Simulation summary

1. Sc4RhAg3 (P4/mmm): HSE06 mean atomic volume 19.2 A^3/atom
2. C12H10Cl2ZnN2O4 (P-1): DSH calculated direct gap Eg,dir 5.980 eV
3. ordered TaW0.8Mo0.2 (P4/mmm), -1.5% uniaxial strain along [110]: optB88-vdW mean density of states in a window of roughly ±0.2 eV centred on EF 0.663 states/eV per atom
4. Co-Ni-Sn compound CoNiSn (F-43m): MS-PBEl (remark: not the ground state) net magnetic moment μ 0.71 μB per atom
5. IGZO (R3m), -3% biaxial strain in the (11-20) plane: r²SCAN (remark: doubtful) mh* (harmonic average over directions) 1.333 m_0
6. As1 Ga1 In2 P2 (Cm): PBEsol formation enthalpy -0.24 eV/atom
7. C1 Hf1 N2 V3 (Imm2), on the lattice of HfNb3CN2: mBEEF mean density of states in a window of roughly ±0.2 eV centred on EF 0.698 states/eV per atom
8. C16H30Si2 (P-1), at 1.5 GPa: HSE06+D3(BJ) lowest zone-centre optic mode frequency (negative when imaginary) 63.35 1/cm
9. Cd2 S2 Te1 Zn1 (P3m1), +1.5% uniaxial strain along [1-100]: PET-OMat-S (machine-learned potential) E_strained − E_unstrained 0.780 meV/atom, axial stress under uniaxial loading (tensile positive) 0.613 GPa
10. NiLu2S4 (nickel lutetium sulfide) (Fd-3m): WC (remark: not the ground state) mean density of states in a window of roughly ±0.4 eV centred on EF 0.601 states/eV per atom, spin polarisation near the Fermi level -63.88 %, highest spin magnetic moment among all atomic sites 1.109 Bohr magnetons
11. Ge4SO7 (R3): r²SCAN mh* (harmonic average over directions) 2.449 m_0, median optical excitation energy 6.639 eV
12. Bi1 Br1 Ca1 Se2 (C2/m): PBEsol CBM effective mass 0.27 m_0
13. CdSeO4 (Cmcm): HISS calculated direct gap Eg,dir 5.593 eV
14. Ca2Co2O5 (calcium cobalt oxide) (P4/mmm): PBEsol (remark: not the ground state; doubtful) mean atomic volume 10.8 A^3/atom [experimental value: Ca2Co2O5 (Pbcm): volume 11.94 Å³/atom (100 K, diffraction)]
15. ordered Cd0.2Hg0.8Se (I-4), -4.5% biaxial strain in the (001) plane: PBEsol mean atomic volume 28.0 A^3/atom
16. vanadium(III) chloride, 2D sheet: r²SCAN net magnetic moment μ 0.50 μB per atom
17. BaAg2IrF8 (P2/m): SevenNet-0 (machine-learned potential) formation enthalpy -1.90 eV/atom
18. Pb3CdTe4 (R-3m): PBEsol calculated band gap Eg 0.29 eV
19. Ga4AlBN6 (R3): DD-RSH-CAM calculated band gap Eg 4.55 eV
20. Pt4Ni3Ga (I4/mmm): MACE-MPA-0 (machine-learned potential) formation enthalpy -0.26 eV/atom
21. corundum-type indium oxide (R-3c), +4.5% shear strain between [1-100] and [11-20]: BLYP CBM effective mass 0.10 m_0 [experimental value: unstrained In2O3 (Ia-3): electron mass 0.3 m_e (density-of-states)]
22. ZrTiCo2 (Fm-3m), -0.8% biaxial strain in the (111) plane: WC calculated band gap Eg 0.00 eV
23. Ba1 Br6 Si1 (Fm-3m): r²SCAN calculated direct gap Eg,dir 1.962 eV
24. IrPd3Ge4 (iridium palladium germanide) (Pm): SOGGA11 mean density of states in a window of roughly ±0.2 eV centred on EF 0.259 states/eV per atom